Computed values

Within HSE, indium(III) nitride (space group Pa$\bar{3}$, cubic) is found to have a theoretical band gap of 0.00 eV. Experimentally, InN (P63mc) has a band gap of 0.7 eV (approximate).
Be4Si2CN4 (space group I-4m2) was studied in DD-r2SCANH, where its theoretical band gap equals 4.03 eV.
Within HSE06+D3, TeSeO$_{4}$ (space group Pbam, orthorhombic) is found to have a theoretical band gap of 4.54 eV.
Be$_{11}$Si$_{7}$O$_{22}$N$_{2}$ (space group P1, triclinic) was studied in HSE, where its theoretical band gap equals 6.73 eV.
Within HSE, Ta$_{8}$AlIO$_{25}$ (space group I$\bar{4}$, tetragonal) is found to have a theoretical band gap of 2.10 eV.
cupric thiocyanate (space group P$\bar{1}$, triclinic) was studied in HSE, where its theoretical band gap equals 2.23 eV. As measured, it has a band gap of 1.3 eV (triclinic chain structure, powder, diffuse reflectance).
Within r2SCAN+rVV10, Ga15P5Se11 (space group Cm) is found to have a theoretical band gap of 0.95 eV.
HgZrHSCl (space group P3m1) was studied in HSE, where its theoretical band gap equals 1.09 eV.
Within r²SCAN, Ti$_{3}$B$_{2}$C$_{2}$ (space group R$\bar{3}$m, rhombohedral) is found to have a theoretical band gap of 0.00 eV.
Within HSE, YBa$_{2}$Sb$_{3}$Te$_{8}$ (space group P2$_{1}$/m, monoclinic) is found to have a theoretical band gap of 1.08 eV.
Hg3In6P5S4 (space group I-4m2) was studied in GGA-PBEsol, where its theoretical band gap equals 0.00 eV.
Within r²SCAN, WURb$_{2}$Sb$_{2}$O$_{12}$ (space group P2, monoclinic) is found to have a theoretical band gap of 2.41 eV.
barium polonide (space group P6$_{3}$/mmc, hexagonal) was studied in r2SCAN+rVV10, where its theoretical band gap equals 1.80 eV.
Within r²SCAN, BiHgBa (space group P3m1, trigonal) is found to have a theoretical band gap of 0.00 eV.
AlInCd$_{2}$Cs$_{2}$Te$_{6}$ (space group C2, monoclinic) was studied in HSE, where its theoretical band gap equals 2.13 eV.
Within HSE, Ga$_{2}$In$_{2}$Tl$_{2}$Te$_{9}$ (space group P$\bar{4}$, tetragonal) is found to have a theoretical band gap of 1.38 eV.
Within HSE, Ir$_{2}$V$_{2}$Ge$_{7}$Si$_{2}$ (space group Imm2, orthorhombic) is found to have a theoretical band gap of 0.72 eV.
CuNiO2 (space group I41/amd) was studied in HSEsol, where its theoretical band gap equals 2.89 eV. In experiments on CuNiO2 (phase not stated), the band gap is 2.4 eV (sol-gel film on p-Si).
Within G0W0 with spin-orbit coupling, Ga$_{2}$Mg$_{3}$P$_{4}$ (space group I$\bar{4}$2m, tetragonal) is found to have a theoretical band gap of 1.72 eV.
Within r2SCAN+U, Ti2O2Te (space group I4/mmm) is found to have a theoretical band gap of 0.66 eV.
cadmium aluminum oxide (space group Pnma, orthorhombic) was studied in HSE, where its theoretical band gap equals 4.44 eV.
Within r²SCAN, ScTe3 (space group P21/m) is found to have a theoretical band gap of 0.00 eV.
IrSiS (space group P2$_{1}$/c, monoclinic) was studied in HSE, where its theoretical band gap equals 0.52 eV.
Be4GeTe5 (space group P3m1) was studied in r2SCAN+rVV10, where its theoretical band gap equals 1.27 eV.